At the optB88-vdW level, L12 scandium trialuminide shows an isotropic shear modulus of 66.2 GPa, an isotropic Young's modulus of 158 GPa, an isotropic Poisson's ratio of 0.189, an elastic constant C11 of 177 GPa, an elastic constant C12 of 38.1 GPa and an elastic constant C13 of 38.1 GPa. Measurements on ScAl3 (Pm-3m) find a shear modulus of 68.4 GPa (polycrystal, ultrasonic pulse echo), a Young's modulus of 166 GPa (295 K) and a Poisson's ratio of 0.201.